{"compound": "Sn4S5Se3", "space_group": "Pm", "method": "vdW-DF-cx", "remark": "doubtful: it includes the strain energy of another functional's geometry", "formation enthalpy [eV/atom]": -0.5}
{"compound": "Hf5As5O2", "space_group": "C2/m", "method": "WC", "remark": "doubtful: it includes the strain energy of another functional's geometry", "formation enthalpy [eV/atom]": -1.4}
{"compound": "cubic zirconium(IV) silicate (ZrSiO4)", "space_group": "F-43m", "method": "SCAN", "remark": "doubtful: it includes the strain energy of another functional's geometry", "formation enthalpy [eV/atom]": -3.3, "observed": "ZrSiO4 (I41/amd): formation enthalpy = -2024 kJ/mol (298 K, NIST-JANAF thermochemical tables)"}
{"compound": "TaNbP2O10", "space_group": "Pm", "method": "DFT-r2SCAN", "formation enthalpy [eV/atom]": -2.3}
{"compound": "B1 lead monoselenide", "method": "DFT-PBEsol", "formation enthalpy [eV/atom]": -0.5, "observed": "formation enthalpy = -102.9 kJ/mol (298 K)"}
{"compound": "tetragonal aluminum orthotantalate (AlTaO4)", "space_group": "P-4m2", "method": "DFT-PBE", "remark": "doubtful: it includes the strain energy of another functional's geometry", "formation enthalpy [eV/atom]": -2.7}
{"compound": "tetragonal Nb3RuCN2", "space_group": "I4mm", "method": "rVV10", "formation enthalpy [eV/atom]": -0.5}
{"compound": "tetragonal Ga4PBiSb2", "space_group": "I-4", "method": "DFT (LDA)", "formation enthalpy [eV/atom]": -0.1}
{"compound": "hexagonal Co4SiGe", "space_group": "P-6m2", "method": "DFT-PBEsol", "formation enthalpy [eV/atom]": -0.3}
{"compound": "tetragonal RbCuO", "space_group": "I4/mmm", "system": "started as I4/mmm", "method": "DFT-PBEsol", "formation enthalpy [eV/atom]": -0.9}
{"compound": "cubic BaZrO3", "space_group": "Pm-3m", "system": "started as Pm-3m", "method": "DFT (LDA)", "remark": "doubtful: it includes the strain energy of another functional's geometry", "formation enthalpy [eV/atom]": -3.8, "observed": "formation enthalpy = -1779.5 kJ/mol (298 K)"}
{"compound": "rhombohedral Hg2SSe", "space_group": "R-3m", "method": "MACE-MPA-0 (machine-learned potential)", "formation enthalpy [eV/atom]": 0.0}
{"compound": "rhombohedral ZnHfO3", "space_group": "R3c", "method": "DFT-r2SCAN", "formation enthalpy [eV/atom]": -3.0}
{"compound": "orthorhombic InGaAlP3", "space_group": "Imm2", "method": "DFT-r2SCAN", "remark": "doubtful: it includes the strain energy of another functional's geometry", "formation enthalpy [eV/atom]": -0.5}
{"compound": "SnBiInTe4", "system": "2D slab", "method": "DFT-PBE", "formation enthalpy [eV/atom]": -0.2}
{"compound": "orthorhombic TiTaCu6", "space_group": "Pmm2", "method": "rSCAN", "remark": "doubtful: it includes the strain energy of another functional's geometry", "formation enthalpy [eV/atom]": 0.0}
{"compound": "orthorhombic K2CoC2O6", "space_group": "Fdd2", "method": "PBE+U", "formation enthalpy [eV/atom]": -1.9}
{"compound": "Zn8S5Se3", "space_group": "P3m1", "method": "vdW-DF-cx", "remark": "doubtful: it includes the strain energy of another functional's geometry", "formation enthalpy [eV/atom]": -0.8}
{"compound": "orthorhombic LaTi2AlO6", "space_group": "Pmn2_1", "method": "MACE-MPA-0 (machine-learned potential)", "formation enthalpy [eV/atom]": -3.0}
{"compound": "monoclinic Pt2GeSi", "space_group": "Cm", "method": "DFT-PBEsol", "remark": "doubtful: it includes the strain energy of another functional's geometry", "formation enthalpy [eV/atom]": -0.6}
{"compound": "ZrSnS4", "system": "sheet", "method": "DFT (LDA)", "formation enthalpy [eV/atom]": -1.0}
{"compound": "orthorhombic Y2Sc5InN8", "space_group": "C222", "method": "DFT-r2SCAN", "formation enthalpy [eV/atom]": -1.8}
{"compound": "cubic germanium(II) telluride", "method": "DFT-r2SCAN", "formation enthalpy [eV/atom]": 0.0, "observed": "GeTe (R3m): formation enthalpy = -32.64 kJ/mol (298 K)"}
{"compound": "MoFeIr2B2", "space_group": "Pmn21", "method": "RPBE", "remark": "doubtful: it includes the strain energy of another functional's geometry", "formation enthalpy [eV/atom]": -0.2}